DFT (PBE) predicts that yttrium nickel phosphide (YNiP) (P63/mmc) has a volume per atom of 17 A^3/atom.
r2SCAN+D4 gives NH4Cl3 (R3m) a volume per atom of 14 A^3/atom.
DFT (r2SCAN) gives sodium copper fluoride (Na7CuF9) (R3m) a volume per atom of 12 A^3/atom.
r2SCAN+U gives FeAl(PO4)2 (C2) a volume per atom of 16 A^3/atom.
DFT (r2SCAN) predicts that Pb(BF4)2 (C2) has a volume per atom of 15 A^3/atom.
hybrid DFT (HSE06) gives radium titanium fluoride (RaTiF6) (Fm-3m) a volume per atom of 23 A^3/atom.
DFT (r2SCAN) gives lithium copper sulfide (Li5Cu9S9) (R3m) (NM calculation) a volume per atom of 15 A^3/atom.
HSEsol predicts that zinc aluminum telluride (Zn3Al2Te6) (Cm) has a volume per atom of 29 A^3/atom.
hybrid DFT (HSE06) gives strontium calcium phosphide (SrCa5P4) (P-3m1) a volume per atom of 28 A^3/atom.
r2SCAN+U predicts that Mn2V5O8 (C2) has a volume per atom of 11 A^3/atom.
DFT (r2SCAN) gives YCo4B (P6/mmm) a volume per atom of 12 A^3/atom. As measured, it has a volume of 12.54 Å³/atom (diffraction).
DFT (r2SCAN) gives Li2Mn2OTe2 (P21/m) a volume per atom of 18 A^3/atom.
DFT (PBE) gives Hf4B2O11 (C2) a volume per atom of 13 A^3/atom.
DFT (PBE) gives scandium rhodium boride (ScRhB4) (Cmmm) a volume per atom of 10 A^3/atom.
DFT (PBE) gives Zn4N2IBr (P21) a volume per atom of 20 A^3/atom.
DFT (PBE) gives rubidium manganese oxide (RbMnO4) (I41/a) a volume per atom of 19 A^3/atom. When RbMnO4 (Pnma) is measured, the volume is 17.42 Å³/atom (diffraction).